DFT results

| formula | space group | system | method | remark | result | observed |
|---|---|---|---|---|---|---|
| ZrTa2Rh9 | P-3m1 | - | LDA | doubtful: it includes the strain energy of another functional's geometry | mixing energy relative to TaRh$_{3}$ and ZrRh$_{3}$ in the Pm$\bar{3}$m structure -5.903 meV per atom | - |
| CaLaNi$_{2}$Si$_{4}$ | Amm2, #38 | +1% biaxial strain in the (100) plane | PBEsol | without LO-TO splitting | highest phonon wavenumber at q = 0 (without LO–TO splitting) 393 cm-1 | - |
| Ag$_{2}$PbSeTe$_{2}$ | Cmc2$_{1}$, #36 | - | r²SCAN | - | mean atomic volume 32.7 Å³/atom | - |
| LaIn$_{4}$AgS$_{8}$ | R3m, #160 | - | WC | doubtful: it includes the strain energy of another functional's geometry | heat of formation -0.77 eV per atom | - |
| Ta3AlC2 | P63/mmc | +0.5% uniaxial strain along [1-100] | r²SCAN | - | computed bandgap 0.00 eV | - |
| Ti$_{2}$Pt | I4/mmm, #139 | - | EAM (force field) | - | bulk modulus 148 GPa | - |
| AsGaO$_{2}$S | P4mm, #99 | - | r2SCAN+D3(BJ) | - | conduction-band effective mass 0.26 m_0 | - |
| SnCl$_{3}$ | C2/m, #12 | at 6 GPa | TASK | doubtful: the cells may differ in a second way, such as a distortion that only some of them made, so their differences needn't come from the stated change | computed minimum vertical band gap 2.546 eV | - |
| CaF$_{2}$ | Fm$\bar{3}$m, #225 | -2.25% uniaxial strain along [111] | PET-OMAD-S (machine-learned potential) | - | mean atomic volume 13.2 Å³/atom | unstrained CaF2 (Fm-3m): volume = 13.59 Å³/atom (298 K, diffraction) |
| InGaMo2O8 | P-3m1 | - | SCAN | - | mean atomic volume 16.4 Å³/atom | - |
| Sr$_{3}$Sc$_{2}$O$_{7}$ | I4/mmm, #139 | - | HSE06 | - | heat of formation -2.72 eV per atom | - |
| Li2SiO3 | Cc | - | r²SCAN | - | computed minimum vertical band gap 6.156 eV | - |
| TaNb$_{2}$HfN$_{4}$ | Pmm2, #25 | on the lattice of TaNb2VN4 | r²SCAN | - | electron-phonon resistivity at 300 K 23.2 uOhm cm | - |
| 2H-CuAlO$_{2}$ | P6$_{3}$/mmc, #194 | -1% biaxial strain in the (11-20) plane | r²SCAN | - | unit-cell parameter a 2.826 Å; unit-cell parameter c 11.20 Å; density ρ 5.213 g/cm³; average nearest-neighbor distance 1.857 Å; smallest first-neighbour distance of copper 1.848 Å; largest Cu–ligand distance in the first coordination shell 1.848 Å | unstrained CuAlO2 (delafossite, 2H, P63/mmc): a = 2.863, c = 11.314 Å; unstrained CuAlO2 (rhombohedral, R-3m): density = 5.104 g/cm³ (X-ray) |
| MgSc$_{2}$Hf | Cmmm, #65 | - | optB86b-vdW | - | mean atomic volume 22.8 Å³/atom | - |
| SrPt$_{2}$ZnAl | I$\bar{4}$m2, #119 | - | HSE03 | - | bulk modulus 93 GPa | - |
| Ba$_{2}$IrAgN | P4/mmm, #123 | - | LDA | - | DOS near E$_{F}$ (about ±0.4 eV) 0.360 states/eV per atom | - |
| AlGa$_{3}$P$_{2}$As$_{2}$ | P3m1, #156 | at 4 GPa | PBEsol | - | mean atomic volume 20.4 Å³/atom | - |
| MnRuAuAl | F$\bar{4}$3m, #216 | - | r²SCAN | - | DOS near E$_{F}$ (about ±0.2 eV) 0.363 states/eV per atom; mean magnitude of the group velocity on the Fermi surface 5.401 10⁵ m/s; spin polarization ratio near the Fermi energy 28.62 %; largest local spin magnetic moment μ$_{spin}$ 3.994 μB | - |
| SrAlF6 | Fm-3m | on the lattice of CaAlF6 | PBEsol | - | lowest Γ-point phonon frequency excluding acoustic modes (imaginary reported as negative) -98.08 cm-1 | - |
| ZrCu$_{2}$Ga | Fm$\bar{3}$m, #225 | - | PET-OMAD-S (machine-learned potential) | - | heat of formation -0.34 eV per atom | - |
| La2YTl3S3TeSe2 | P1 | - | rev-vdW-DF2 | - | hole conductivity effective mass (directional harmonic mean) 0.359 m_0; mixing energy relative to La$_{3}$Tl$_{3}$S$_{3}$TeSe$_{2}$ and Y$_{3}$Tl$_{3}$S$_{3}$TeSe$_{2}$ in the Cm structure 5.346 meV per atom | - |
| GdLaON | P2/m, #10 | - | SevenNet-l3i5 (machine-learned potential) | - | heat of formation -2.20 eV per atom | - |
| SnGe$_{3}$S$_{2}$Se$_{2}$ | R3m, #160 | -1% biaxial strain in the (0001) plane | LDA | - | mean atomic volume 21.1 Å³/atom | - |
| ScRhCoCd | Imm2, #44 | - | optB86b-vdW | - | total magnetic moment per atom 0.00 Bohr magnetons per atom | - |
| Cu$_{2}$AlBSe$_{4}$ | I$\bar{4}$, #82 | - | HSEsol | - | computed minimum vertical band gap 2.564 eV; hole conductivity effective mass (directional harmonic mean) 0.462 m_0; G$_{VRH}$ 40.26 GPa; Hill Young's modulus E$_{H}$ 104.5 GPa; elastic constant C$_{11}$ 120.2 GPa; elastic constant C$_{12}$ 64.38 GPa | - |
| Mg$_{2}$C$_{3}$ | C2/m, #12 | +3% biaxial strain in the (100) plane | HSE06 | without LO-TO splitting | highest phonon wavenumber at q = 0 (without LO–TO splitting) 1735 cm-1 | - |
| Cd$_{3}$Hg$_{2}$S$_{4}$Te | R3m, #160 | - | PET-OMat-S+D3(BJ) (machine-learned potential) | - | mean atomic volume 27.1 Å³/atom | - |
| ordered AlP$_{0.6}$As$_{0.4}$ | R3m, #160 | - | PET-MAD-S 1.6 (machine-learned potential) | - | elastic constant C$_{44}$ 39.00 GPa; Poisson's ratio (Hill) 0.252; Vickers hardness (empirical model) 6.678 GPa; polycrystalline longitudinal elastic wave velocity v$_{l}$ 6.757 km s⁻¹; polycrystalline transverse sound velocity 3.890 km s⁻¹; Debye temperature from elastic constants 462.8 K | - |
| Y3PtNi2 | P4/mmm | - | HSE06 | - | DOS near E$_{F}$ (about ±0.2 eV) 0.512 states/eV per atom | - |
| Mg$_{3}$Zn$_{2}$STe$_{4}$ | Cm, #8 | - | PBEsol | - | lowest Γ-point phonon frequency excluding acoustic modes (imaginary reported as negative) 40.12 cm-1 | - |
| MoPtNi$_{2}$ | I$\bar{4}$m2, #119 | - | MACE-MPA-0 (machine-learned potential) | without LO-TO splitting | highest phonon wavenumber at q = 0 (without LO–TO splitting) 226 cm-1 | - |